Computed values

Ga2 S3 in R-3c, no. 167 by HSE06 -> computed band gap 1.53 eV [experiment: Ga2 S3 (α, monoclinic, Cc): optical gap 3.44 eV]
Ca1 Nb2 O21 P6 in C2/m, no. 12 by r2SCAN -> computed band gap 1.59 eV
Bi1 In1 Te2 in R-3m, no. 166 by HSE06 (remark: without spin-orbit coupling) -> computed band gap 0.00 eV
MgBe2Te3 in Cc by HSE06 -> computed band gap 2.76 eV
Bi3 O7 V1 in P-1, no. 2 by DD-RSH-CAM with spin-orbit coupling -> computed band gap 4.14 eV
MgBeS2 in Pna21 by HSE06 -> computed band gap 5.13 eV
La2 O7 Pb4 in P-1, no. 2 by HSE06 -> computed band gap 3.41 eV
PdSe in P42/mmc by HSE06 -> computed band gap 0.10 eV [experiment: PdSe (P42/m): band gap 0.2 eV (thermal gap)]
Ga2TeS2 in I41md by HSE06 -> computed band gap 2.88 eV
La3 O3 Sb1 in C2/m, no. 12 by HSE06 -> computed band gap 1.27 eV
Li5NbO5 in C2/m by HSE06 -> computed band gap 4.71 eV
C1 Ge1 V3 in Cmcm, no. 63 by r2SCAN -> computed band gap 0.00 eV
Cu2GaAlSe4 in I-4 by DD-RSH-CAM with spin-orbit coupling -> computed band gap 2.34 eV [experiment: CuAl0.5Ga0.5Se2 (alloy): band gap 2.21 eV (single crystal, 10 K, from A exciton series, wavelength-modulated reflectivity)]
Na2Zr(OH)6 in P-3 by HSE06 -> computed band gap 6.91 eV
Se2 Te1 in C2, no. 5 by HSE06 -> computed band gap 0.77 eV
N3 Sc1 W1 in R3c, no. 161 by G0W0 with spin-orbit coupling -> computed band gap 2.18 eV
Sr2MnSi2O7 in P-421m by r2SCAN+U -> computed band gap 3.40 eV
Cd1 Hg1 Mg2 S4 in I-42m, no. 121 by HSE06 -> computed band gap 2.59 eV
Au1 Lu1 S2 in P63/mmc, no. 194 by HSE06 -> computed band gap 2.59 eV
Cd1 Cu2 Sn1 Te4 in I-42m, no. 121 by HSE06+D3 -> computed band gap 0.86 eV
Sb3 Te6 Y1 in R3m, no. 160 by HSE06 -> computed band gap 0.69 eV
ZnInAsSe in R3m by HSE06 -> computed band gap 0.95 eV
Li1 Pt1 Sn1 Y1 in F-43m, no. 216 by r2SCAN+rVV10 -> computed band gap 0.85 eV
Ga1 La2 N3 in C2/c, no. 15 by an optimally tuned hybrid with spin-orbit coupling -> computed band gap 2.59 eV
MgNb2O6 in Pbcn by G0W0 with spin-orbit coupling -> computed band gap 5.56 eV [experiment: optical gap 4.2 eV (single crystal, 15 K, optical absorption edge)]
S1 Se1 Si1 in P21/c, no. 14 by DD-r2SCANH with spin-orbit coupling -> computed band gap 4.18 eV
Ba4 Fe2 I5 S4 in I4/m, no. 87 by HSE06 -> computed band gap 2.47 eV
O2 Po1 in Fm-3m, no. 225 by B3LYP -> computed band gap 3.03 eV
Ag4SiO4 in P42/n by HSE06 -> computed band gap 1.85 eV
LiNbO3-type MgSnO3 by DD-RSH-CAM with spin-orbit coupling -> computed band gap 5.56 eV [experiment: MgSnO3 (phase not stated): optical gap 3.38 eV (film, direct allowed, spray-deposited from 1:1 Mg:Sn solution, annealed at 500 C, Tauc plot)]
In2 Mg1 N2 in R-3m, no. 166 by HSE06 -> computed band gap 1.05 eV
chalcopyrite CdSnAs2 in I-42d, no. 122 by HSE06 -> computed band gap 0.21 eV [experiment: band gap 0.26 eV (chalcopyrite)]